First-principles data

AgCo2Ni5 [P2, No. 3], under biaxial strain of -0.75% in the (001) plane
functional: WC
magnetic moment: 0.79 μB/atom

MgMn3Ni3Sc5 [Imm2, No. 44]
functional: DFT (r2SCAN)
magnetic moment: 1.12 μB/atom

BFe2Ni [I-4, No. 82], +3% [100] uniaxial strain
functional: DFT-PBEsol
magnetic moment: 0.97 μB/atom

HoSH [P-6m2], on the lattice of HoSeH
functional: BEEF-vdW
magnetic moment: 1.29 μB/atom

XA-type CoFe2Si, under biaxial strain of +1% in the (001) plane
functional: GAM
magnetic moment: 1.47 μB/atom
experiment: unstrained CoFe2Si (F-43m): saturation moment per atom 1.3 μB (polycrystal, 1.8 K, SQUID magnetometry)

Co2Cu3Pt3 [Pm, No. 6], same cell size and shape as Co2Cu3Ni3
functional: DFT-PBEsol
magnetic moment: 0.44 μB/atom

MoCu3RuNi3 [Amm2]
functional: vdW-DF
magnetic moment: 0.16 μB/atom

WFeIr2 [P4/mmm], on the lattice of NbFeIr2
functional: DFT (LDA)
magnetic moment: 0.00 μB/atom

CoGdPb5 [P4/mmm, No. 123]
functional: DFT-PBEsol
magnetic moment: 1.10 μB/atom

Cs4F10TiV [C2/m, No. 12], same cell size and shape as Rb4TiVF10
functional: N12
magnetic moment: 0.19 μB/atom

CrO6RbTe [P312, No. 149], at 5 GPa
functional: DFT (LDA)
magnetic moment: 0.11 μB/atom

NbCo3NiAg [R3m], at 6 GPa
functional: DFT-PBEsol
magnetic moment: 0.35 μB/atom